When Ti2AlN (P63/mmc) is calculated with LAK, the bulk modulus B_0 is 168 GPa. Experimentally, it has a bulk modulus of 169 GPa (MAX phase).
We ran DFT-LDA on Cr₂NiO₄ (Fd3̄m, no. 227) and found that its C33 is 264 GPa, its C44 is 51.4 GPa and its C66 is 51.4 GPa. When it is measured, the C44 is 83.5 GPa (spinel).
We ran DFT (PBEsol) on FeSi-type OsSi (P213) and found that its volume per atom is 13.3 Å³/atom. Experimentally, it has a volume of 13.22 Å³/atom (diffraction).
When CdTe is calculated with revPBE, the bulk modulus B_0 is 31 GPa. Experiment gives it a bulk modulus of 42 GPa (zincblende, powder, high-pressure XRD).
When C15 Cu₂Mg is calculated with vdW-DF-cx, the formation energy per atom is -0.13 eV per atom. Experiment gives it a formation enthalpy of -35 kJ/mol (C15).
When alpha-ThSi2-type LaSi₂ is calculated with vdW-DF-cx, the volume per atom is 21.2 Å³/atom.
We ran DFT (PBE) on NaSb (P2₁/c, no. 14) and found that its lattice parameter along the a axis is 6.816 Å, its unit-cell parameter b is 6.404 Å, its lattice parameter c is 12.569 Å and its lattice angle β is 117.30 degrees. When NaSb (P21/c) is measured, a = 6.8, b = 6.34, c = 12.48 Å (experimental cell quoted from Crystal Structures 1, on the paper's own axes).
When hexagonal B₂Re (P6₃/mmc, no. 194) is calculated with vdW-DF3-opt2, the formation energy per atom is -0.43 eV per atom.
We ran r2SCAN meta-GGA on CuAl2-type BFe₂ and found that its cohesive energy (E_c) is 5.41 eV per atom.
When HfAu3 (Pmmn) is calculated with BEEF-vdW, with its ensemble's spread, the formation energy per atom is -0.41 eV per atom.
When Ca₂CuO₃ (Immm, no. 71) is calculated with revPBE+D3, the volume per atom is 12.3 Å³/atom. Measurements on Ca2CuO3 (Immm) find a volume of 12.56 Å³/atom (diffraction).
When 9R-BaO₃Ru is calculated with DFT (PBEsol) (remark: the same as without the splitting, since it is a metal in PBEsol), the maximum Gamma-point phonon wavenumber with the LO-TO correction is 672 cm-1.
When RbAuCl4 (C2/c) is calculated with rev-vdW-DF2, the lattice parameter along the a axis is 12.227 Å, the unit-cell parameter b is 5.790 Å, the lattice parameter c is 9.912 Å and the lattice angle β is 101.36 degrees. Measurements on it find b = 5.902 Å (crystal structure determination, on the paper's own axes).
When C15 ZrMo2 (Fd-3m) is calculated with vdW-DF3-opt2, the bulk modulus B_0 is 198 GPa. Experimentally, it has a bulk modulus of 200.4 GPa (C15, sample with 5% Mo second phase, 0.7% porosity, ultrasonic velocities).
We ran PBE0 on alpha-MnS and found that its calculated E_g (direct) is 4.27 eV.
We ran r2SCAN+D3 on H₂Mg₇O₁₆Si₄ (C2, no. 5) and found that its formation energy per atom is -2.89 eV per atom.
When NbSe₃ (P2₁/m, no. 11) is calculated with vdW-DF3-opt2, the total magnetic moment per atom is 0.00 μ_B/atom.
When Sr2CdGe2OS6 (P-421m) is calculated with r2SCAN meta-GGA, the calculated E_g (direct) is 2.95 eV. When it is measured, the band gap is 2.95 eV (optical).
When BaNd2ZnO5 (I4/mcm) is calculated with revPBE+D3 (remark: of the electrons alone, at long wavelengths), the optical refractive index is 2.19 and the optical anisotropy Δn is 0.0206.
We ran r2SCAN+rVV10 on Li3Al2 (R-3m) and found that its volume per atom is 16.1 Å³/atom.
We ran LAK on InBr3 (C2/m) and found that its lattice parameter along the a axis is 6.877 Å, its unit-cell parameter b is 11.877 Å, its lattice parameter c is 6.767 Å and its lattice angle β is 109.25 degrees. Measurements on InBr3 (C2/m) find a = 6.646, b = 11.641, c = 6.633 Å (diffraction, on the paper's own axes).
We ran revPBE+D3 on chalcopyrite LiInTe2 (I-42d) and found that its formation energy per atom is -0.55 eV per atom.
We ran revPBE+D3 on face-centered cubic Sr and found that its bulk modulus B_0 is 12 GPa. Experiment gives it a bulk modulus of 11.8 GPa.
When alpha-MoO3 (Pnma) is calculated with DFT (PBE) (remark: it relaxed far from the starting structure), the volume per atom is 15.2 Å³/atom. Measurements on MoO3 (Pnma) find a volume of 12.69 Å³/atom (diffraction).
When CeOs4P12 (Im-3) is calculated with PBE+D3, the bulk modulus B_0 is 191 GPa. In experiments on CeOs4P12 (Im-3), the bulk modulus is 150 GPa (filled skutterudite, LaFe4P12 type, x-ray diffraction).
We ran SCAN on cubic B₆Si (remark: from a calculation that gave no moduli) and found that its C11 is 429 GPa, its C12 is 19.5 GPa, its C13 is 19.5 GPa, its C33 is 429 GPa, its C44 is -14.4 GPa and its C66 is -14.4 GPa.
We ran revPBE on NaMnF3 (Pnma) and found that its aggregate shear modulus is 23.8 GPa, its isotropic Young's modulus is 61.9 GPa, its aggregate Poisson's ratio is 0.300, its C11 is 92.3 GPa, its C12 is 34.3 GPa and its C13 is 38.8 GPa.
When Zr2Co (I4/mcm) is calculated with rev-vdW-DF2, the lattice parameter along the a axis is 6.284 Å and the lattice parameter c is 5.469 Å. In the lab, Zr2Co (I4/mcm) shows a = 6.36, c = 5.514 Å (303 K, powder XRD).
We ran HSE06 hybrid DFT on Au₂K₂S₄Sn (P1̄, no. 2) (structure relaxed with r2SCAN+rVV10) and found that its calculated VBM–CBM gap is 2.68 eV. As measured, it has a band gap of 2.75 eV (triclinic).
We ran HSE06 hybrid DFT on orthorhombic DyFeO₃ (at the r2SCAN geometry) (remark: on the structure from r²SCAN) and found that its high-frequency dielectric constant is 4.99.
We ran vdW-DF-cx on B₆Nd (Pm3̄m, no. 221) and found that its C33 is 467 GPa, its C44 is 63.7 GPa and its C66 is 63.7 GPa. As measured, it has a C44 of 59 GPa (single crystal, 200 K, ultrasonic).
We ran PBE0 on B₆Ba (Pm3̄m, no. 221) and found that its calculated VBM–CBM gap is 1.04 eV.